| Compound | Space group | System | Method | Remark | Computed energy gap [eV] | observed |
|---|---|---|---|---|---|---|
| TaNbP2 | Imm2 | +1.5% uniaxial strain along [010] | HSEsol | doubtful: the step to a band edge, which was taken from another method's bands, may not hold here | 0.00 | - |
| Cu$_3$YBa$_2$O$_8$ | #123 | (001)-plane biaxial strain: -1% | WC | - | 0.00 | - |
| In$_3$GaAs$_2$Bi$_2$ | #160 | - | DFT-PBE | - | 0.00 | - |
| Sb$_4$Se$_3$Te$_3$ | #2 | - | r2SCAN+D3(BJ) | - | 0.00 | Sb2Se1.5Te1.5 (alloy): optical gap = 0.09 eV (optical properties) |
| Ga$_3$NPAs | #8 | (001)-plane biaxial strain: +1% | DFT-PBE | - | 0.00 | - |
| AlGa$_2$InO$_6$ | #146 | (0001)-plane biaxial strain: -1.5% | GW (G₀W₀@PBE) | - | 4.30 | - |
| InScN$_2$ | #123 | - | GW (G₀W₀@PBE) | - | 1.18 | - |
| Sn2STe | R-3m | - | TPSS | - | 0.00 | - |
| B$_2$NSb | #115 | - | DFT (r2SCAN) | - | 0.00 | - |
| α-PbCsCl$_3$ | - | (111)-plane biaxial strain: -0.8% | DFT-PBEsol | - | 1.78 | - |
| TiZrBa$_2$O$_6$ | #225 | under 10 GPa | hybrid DFT (HSE06) | - | 3.88 | TiZrBa2O6 (alloy, Pm-3m) at ambient pressure: band gap = 3.3 eV (diffuse reflectance) |
| calcite LuBO$_3$ | #167 | - | DFT (r2SCAN) | - | 5.57 | - |